First-principles data

Compound, Space group, Case, Theory, Result, lab value
kesterite Cu2ZnSnSe4, I-4, -, HSE06, computed smallest direct gap 0.81 eV; computed band gap with SOC 0.73 eV, "band gap 0.95 eV (tetragonal (kesterite or stannite), 300 K, spectroscopic ellipsometry), band gap 1.0 eV (direct)"
Ba3InAs3, Pnma, (101) surface, r2SCAN+rVV10, surface formation energy 0.59 J/m², -
La5Ge3, P6_3/mcm, face: (0 0 1), r2SCAN, weighted surface energy of the Wulff shape 0.86 J/m²; flatness of the crystal's equilibrium form 1.19; crystal elongation from the Wulff construction 1; equilibrium crystal shape (ECS) sphericity Ψ 0.98; energy of formation for a particle 5 nanometres in size -0.610 eV/atom; relative area of the {001} form in the equilibrium morphology 2 %, -
CuInSiS4, I-4, -, HSE06, computed bandgap 2.72 eV, -